Y2NiCuC (space group P4/mmm)
functional: r2SCAN
cell volume per atom: 18 Å³ per atom

Y2AuGe (space group Amm2)
functional: r2SCAN
cell volume per atom: 24 Å³ per atom

Ag2HgSF2 (space group Cmcm)
functional: r2SCAN
cell volume per atom: 19 Å³ per atom

CsHgBr (space group Fmmm)
functional: r2SCAN+rVV10
cell volume per atom: 42 Å³ per atom

NaCm2F9 (space group Cc)
functional: r2SCAN
cell volume per atom: 14 Å³ per atom

Y2FeAuC (space group P4/mmm)
functional: r2SCAN
cell volume per atom: 19 Å³ per atom

LaCuZn2Ga (space group Imm2)
functional: r2SCAN
cell volume per atom: 19 Å³ per atom

CeS3 (space group P21/m)
functional: r2SCAN+rVV10
cell volume per atom: 24 Å³ per atom

MnZn6Al (space group P4/mmm)
functional: r2SCAN
cell volume per atom: 14 Å³ per atom

Cs2KSn2F7 (space group C2/m)
functional: r2SCAN
cell volume per atom: 23 Å³ per atom

SrPt4Ge2 (space group P4_2/mnm)
functional: r2SCAN
cell volume per atom: 18 Å³ per atom

LiLuSe2 (space group R-3m)
functional: r2SCAN
cell volume per atom: 22 Å³ per atom

CsRb(NO3)2 (space group C2/c)
functional: r2SCAN
cell volume per atom: 20 Å³ per atom

FrK3Se2 (space group Pmc2_1)
functional: r2SCAN+rVV10
cell volume per atom: 36 Å³ per atom

TbMnGe (space group Pnma)
functional: r2SCAN
cell volume per atom: 20 Å³ per atom

La5BiSb4 (space group R-3m)
functional: r2SCAN+rVV10
cell volume per atom: 35 Å³ per atom

Sr2RhIr3As4 (space group P-4m2)
functional: r2SCAN
cell volume per atom: 19 Å³ per atom

Ti6Ga2O (space group Fm-3m)
functional: r2SCAN
cell volume per atom: 15 Å³ per atom

YBiO3 (space group R-3)
functional: r2SCAN
cell volume per atom: 15 Å³ per atom

MoCoGe (space group Pnma)
functional: r2SCAN
cell volume per atom: 13 Å³ per atom

Ta2VSe4 (space group C2/m)
functional: r2SCAN
cell volume per atom: 20 Å³ per atom

FeCoPd3 (space group P2_1/m)
functional: r2SCAN
cell volume per atom: 14 Å³ per atom

Rb2PtCl2F4 (space group I4/mmm)
functional: r2SCAN
cell volume per atom: 21 Å³ per atom

Eu2SnS4 (space group Pbam)
functional: r2SCAN
cell volume per atom: 24 Å³ per atom
observed: Eu2SnS4 (Pnma): volume 26.41 Å³/atom (diffraction)